First-principles data

Formula & Space group & experiment & Method & Remark & Computed electronic band gap [eV] \\
\hline
Ac₅Bi₂ClO₁₀ & C2/m, no. 12 & - & HSE06 hybrid DFT & - & 3.90 \\
NiAlW2O8 & P1 & - & HSE06 hybrid DFT & - & 1.30 \\
As₂Mg & I4₁22, no. 98 & - & GW (G0W0 from r2SCAN) & - & 1.72 \\
Cu₄P₂Rb & R3̄m, no. 166 & - & r2SCAN meta-GGA & - & 0.00 \\
AgY & Pm3̄m, no. 221 & band gap = 0 eV (B2 (CsCl type), a metal, no gap) & r2SCAN meta-GGA & - & 0.00 \\
CsErSe₃Zn & Cmcm, no. 63 & optical gap = 2.56 eV (for the face normal to the 10.9 Å axis, at an unstated temperature, by optical absorption, on a single crystal) & HSE06 hybrid DFT & 4f levels left out & 3.05 \\
MgFeF4 & P-1 & - & HSE06 hybrid DFT & - & 3.90 \\
AlInMgTe₄ & I4̄, no. 82 & - & HSE06 hybrid DFT & - & 2.18 \\
Ca4SeS3 & P2/c & - & r2SCAN meta-GGA & - & 2.68 \\
Br₂CoO₂Sr₂ & I4/mmm, no. 139 & - & HSE06 hybrid DFT & - & 4.08 \\
La2In2Si & Cmcm & - & r2SCAN meta-GGA & - & 0.00 \\
LaGdV2O8 & I-4m2 & - & HSE06 hybrid DFT & - & 4.51 \\